{"compound": "Ga2PN", "space_group": "P-4m2, #115", "system": "at 2 GPa", "method": "PBE", "change in volume [%]": -1.794}
{"compound": "trigonal Te", "method": "PBE", "volume [Å³ per atom]": 35, "measured": "volume = 33.77 Å³/atom (diffraction)"}
{"compound": "rutile TiO2", "space_group": "P42/mnm, #136", "method": "CHGNet 0.3.0 (machine-learned potential)", "bulk modulus [GPa]": 197, "measured": "bulk modulus = 206 GPa (rutile)"}
{"compound": "Sr2TiHfO6", "space_group": "I4/m, #87", "method": "r2SCAN", "remark": "doubtful", "mean electron mass [electron masses]": 0.82}
{"compound": "InAlPAs", "space_group": "Pm", "system": "+1.5% uniaxial strain along [010]", "method": "HSE06@PBE", "theoretical smallest direct gap [eV]": 1.711}
{"compound": "AuAgSn2", "space_group": "Pmma, #51", "method": "PET-OMat-S (machine-learned potential)", "remark": "without LO-TO splitting", "top optical phonon [cm⁻¹]": 180}
{"compound": "Nb3Mo3PtAl", "space_group": "Pmm2, #25", "system": "-1.5% biaxial strain in the (100) plane", "method": "PBE", "density of states within about 0.2 eV of the Fermi level [states/eV per atom]": 1.111}
{"compound": "SrCaCu2Sb2", "space_group": "P-3m1, #164", "method": "PBE", "remark": "doubtful", "density of states within about 0.2 eV of the Fermi level [states/eV per atom]": 0.068}
{"compound": "Ni3Zn3GaSb", "space_group": "Amm2", "system": "+2.4% biaxial strain in the (001) plane", "method": "LAK", "density of states within about 0.2 eV of the Fermi level [states/eV per atom]": 0.372}
{"compound": "Cs2ScTa2O8", "space_group": "P4/mmm, #123", "method": "PBE", "lattice constant a [Å]": 3.869, "lattice constant c [Å]": 15.22, "density [g/cm³]": 5.836, "mean distance to the nearest neighbour [Å]": 2.288}
{"compound": "Pt2GeSi", "space_group": "Pmc21", "system": "+1.5% biaxial strain in the (001) plane", "method": "PBE", "volume [Å³ per atom]": 16}
{"compound": "Mo3ReS8", "space_group": "Pmm2, #25", "system": "+2% biaxial strain in the (010) plane, other dimensions held", "method": "optB88-vdW", "density of states within about 0.4 eV of the Fermi level [states/eV per atom]": 0.266}
{"compound": "Zn3S2Te", "space_group": "P3m1, #156", "method": "LDA", "bulk modulus [GPa]": 71}
{"compound": "RuNi2Cd", "space_group": "Fm-3m, #225", "method": "RPBE", "volume [Å³ per atom]": 14}
{"compound": "Rb3TaNb2O9", "space_group": "Cm, #8", "method": "PBEsol", "mean electron mass [electron masses]": 0.72}
{"compound": "InGaNAs", "space_group": "Pm, #6", "system": "-0.5% uniaxial strain along [010]", "method": "r²SCAN+rVV10", "density of states within about 0.2 eV of the Fermi level [states/eV per atom]": 0.091}